Calculations on TaMo5HTe8 (#2) with r²SCAN yield a cell volume per atom of 25 Å3/atom.

Calculations on KSr4GaAs2Te3 (#14) with r²SCAN+rVV10 yield a cell volume per atom of 34 Å3/atom.

With r²SCAN, we obtain for Pt2AuSe6 (#12) a cell volume per atom of 22 Å3/atom.

Calculations on low clinoferrosilite (FeSiO3) with r²SCAN+U yield a cell volume per atom of 11 Å3/atom. As measured, FeSiO3 (Pbca) has a volume of 10.94 Å³/atom (297 K, diffraction).

With r²SCAN, we obtain for Dy2Ru2GaSi3 (#11) a cell volume per atom of 18 Å3/atom.

Calculations on Ge2SiO6 (#72) with HSE06 yield a cell volume per atom of 16 Å3/atom.

With r²SCAN+rVV10, we obtain for Cs3In4B4N4 (#187) a cell volume per atom of 26 Å3/atom.

Calculations on Li2Sn3O7 (P-1) with r²SCAN+rVV10 yield a cell volume per atom of 12 Å3/atom.

Calculations on Ti3TaRu3Cu2 (#107) with r²SCAN yield a cell volume per atom of 14 Å3/atom.

With r²SCAN, we obtain for FeCo2 (#69) a cell volume per atom of 11 Å3/atom.

Calculations on SiC53 (#216) with HSE06 yield a cell volume per atom of 6 Å3/atom.

Calculations on K3HgInTeS3 (#14) with r²SCAN yield a cell volume per atom of 32 Å3/atom.

With HSEsol, we obtain for La3Mg4Cd4Hf2Ta3O24 (#1) a cell volume per atom of 12 Å3/atom.

Calculations on V4O7 (P-1) with HSE06 yield a cell volume per atom of 10 Å3/atom. Measurements on it find a volume of 9.82 Å³/atom (diffraction).

With r²SCAN+rVV10, we obtain for Rb2PtSn3 (#189) a cell volume per atom of 36 Å3/atom.

Calculations on sodalite-type Ca4Al6O13 with HSE06 yield a cell volume per atom of 15 Å3/atom. In experiments on it, the volume is 15.12 Å³/atom (diffraction).